Simulation summary

Formula & Symmetry & Case & Functional & Remark & Result & experiment \\
\hline
Ta2S5 & Cmmm & at 3 GPa & DFT-LDA & - & density of states within about 0.2 eV of the Fermi level 0.539 states/eV per atom & - \\
Sn$_{2}$CuAu & P$\bar{3}$m1 & -1.2% uniaxial strain along [0001] & RPBE & - & theoretical band gap 0.00 eV & - \\
SrInSn & Pnma & - & MACE-MPA-0 (machine-learned potential) & - & bulk modulus 33 GPa & - \\
NiCrAs & P$\bar{6}$2m & +4.5% shear strain between [11-20] and [1-100] & GGA-PBEsol & - & density of states within about 0.2 eV of the Fermi level 0.546 states/eV per atom; spin polarisation near the Fermi level 45.27 %; largest spin moment on one atom 2.776 μB; energy relative to the unstrained cell 4.770 meV/atom; shear stress 2.769 GPa & unstrained NiCrAs (P-62m): ordered moment 1.25 μB (powder, for Cr, neutron diffraction) \\
TiSiC$_{2}$ & P6$_{3}$mc & +3% uniaxial strain along [0001], other dimensions held & GGA-PBE & without LO-TO splitting & highest zone-center phonon frequency 736 cm-1 & - \\
SC16 GaAs & Pa$\bar{3}$ & - & GFN1-xTB (tight binding) & - & Vickers hardness (empirical estimate) 4.875 GPa; longitudinal speed of sound in a polycrystal 4.213 km/s; transverse speed of sound in a polycrystal 2.438 km/s; elastic Debye temperature 287.0 K & GaAs (F-43m): longitudinal speed of sound 5.24 km/s, transverse speed of sound 3.35 km/s (300 K); GaAs (phase not stated): Knoop hardness 750 kgf/mm² (single crystal, 25 g indentation load); GaAs (zincblende, F-43m): Debye temperature 355 K \\
MoTiTe$_{4}$ & P2$_{1}$/m & - & PBE+D3(BJ) & - & formation energy -0.46 eV/atom & - \\
Cd$_{2}$TeSe & Cm & +3% uniaxial strain along [010], other dimensions held & r²SCAN & - & hole mass (harmonic mean over directions) 0.233 m_e; energy relative to the unstrained cell 5.088 meV/atom; uniaxial stress, positive in tension 1.879 GPa & - \\
Bi$_{4}$S$_{3}$Se$_{3}$ & - & isolated sheet & PBE+D3 & doubtful & electron affinity 4.55 eV & - \\
PbCsI$_{2}$Br perovskite & P4/mmm & - & PET-MAD-S 1.6 (machine-learned potential) & - & volume 47.8 Å³/atom & PbCsI2Br (P21/m): volume 48.16 Å³/atom (295 K, diffraction) \\
Ti4Ru2CN & P-3m1 & - & GGA-PBEsol & doubtful: it includes the strain energy of another functional's geometry & formation energy -0.88 eV/atom & - \\
InAl$_{5}$As$_{6}$ & P31m & - & optB88-vdW & doubtful: it includes the strain energy of another functional's geometry & formation energy -0.53 eV/atom & - \\
NbTaN$_{2}$ & Pmm2 & +2% biaxial strain in the (010) plane & revPBE & doubtful & density of states within about 0.2 eV of the Fermi level 0.051 states/eV per atom & - \\
4H-MnBaO$_{3}$ & - & -3% biaxial strain in the (11-20) plane & PET-OMat-S (machine-learned potential) & not the ground state & volume 12.8 Å³/atom & unstrained MnBaO3 (R-3m): volume 12.93 Å³/atom (diffraction) \\
TaS$_{2}$ & - & isolated sheet, +0.8% biaxial strain in its plane & PET-MAD-S 1.6 (machine-learned potential) & - & energy relative to the unstrained cell 0.938 meV/atom; mean in-plane stress, positive in tension 0.563 N/m & - \\
NiPdSi$_{2}$ & Pmn2$_{1}$ & - & PET-OMat-S (machine-learned potential) & - & shear modulus (Hill average) 55.54 GPa; Young's modulus (Hill average) 148.3 GPa; Poisson's ratio (Hill average) 0.335; longitudinal speed of sound in a polycrystal 5.767 km/s; transverse speed of sound in a polycrystal 2.871 km/s; elastic Debye temperature 401.5 K & - \\
MoReTi$_{2}$S$_{8}$ & P3m1 & - & GGA-PBE & - & density of states within about 0.4 eV of the Fermi level 0.334 states/eV per atom; largest spin moment on one atom 0.472 μB & - \\
SnGe$_{3}$Te$_{4}$ & Pm & -2% biaxial strain in the (001) plane & rev-vdW-DF2 & - & longest distance from Sn to its first shell of neighbours 3.217 Å; strain normal to the (001) plane 0.480 % & - \\
TiCsBr$_{3}$ & P6$_{3}$/mmc & +3% biaxial strain in the (0001) plane & DFT-LDA & - & density of states within about 0.2 eV of the Fermi level 0.514 states/eV per atom; spin polarisation near the Fermi level 68.28 % & - \\
Mo2CoNi & P4/mmm & - & PET-OMat-S (machine-learned potential) & without LO-TO splitting & highest zone-center phonon frequency 232 cm-1 & - \\
AuPt & Pm$\bar{3}$m & - & GGA-PBEsol & - & formation energy 0.13 eV/atom & - \\
Ta$_{2}$O$_{5}$ & Cmmm & +2.4% uniaxial strain along [010] & GGA-PBEsol & - & energy relative to the unstrained cell 6.299 meV/atom; uniaxial stress, positive in tension 6.127 GPa & - \\
NbLa$_{3}$O$_{7}$ & Cmcm & -3.6% biaxial strain in the (001) plane & r²SCAN & - & energy relative to the unstrained cell 33.72 meV/atom; mean in-plane stress, positive in tension -10.21 GPa & - \\
Pt$_{5}$Te$_{4}$ & P2$_{1}$/c & on the lattice of Pt5Se4 & r²SCAN & - & mean distance to the nearest neighbour 2.480 Å; mean distance from the Te site to its 4 nearest neighbours 2.515 Å & - \\
NdEuB$_{12}$ & Fm$\bar{3}$m & - & PBE+U & - & volume 10.2 Å³/atom & - \\
Ge$_{3}$N$_{4}$ & I$\bar{4}$3d & - & GGA-PBE & - & volume 11.6 Å³/atom & - \\
CoSi$_{2}$ & P$\bar{3}$m1 & - & GGA-PBE & - & density of states within about 0.2 eV of the Fermi level 0.574 states/eV per atom & - \\
SiC & P$\bar{6}$m2 & - & GFN1-xTB (tight binding) & without LO-TO splitting & highest zone-center phonon frequency 891 cm-1 & SiC (3C (zinc blende), F-43m): highest zone-centre phonon 797.5 cm⁻¹ (292 K, FTIR reflectance) \\
Sn$_{2}$GaCuO$_{6}$ & R3 & - & SevenNet-0 (machine-learned potential) & - & volume 11.8 Å³/atom & - \\
LiBaGaP2 & I-4m2 & - & GLLB-SC & - & hole mass (harmonic mean over directions) 0.332 m_e & - \\
LaCu3Pt2 & P6/mmm & -0.8% uniaxial strain along [1-100] & r²SCAN & - & density of states within about 0.2 eV of the Fermi level 0.270 states/eV per atom; energy relative to the unstrained cell 0.509 meV/atom; uniaxial stress, positive in tension -1.120 GPa & - \\
HfAl$_{2}$CaO$_{6}$ & Imm2 & - & MACE-MPA-0 (machine-learned potential) & without LO-TO splitting & highest zone-center phonon frequency 755 cm-1 & - \\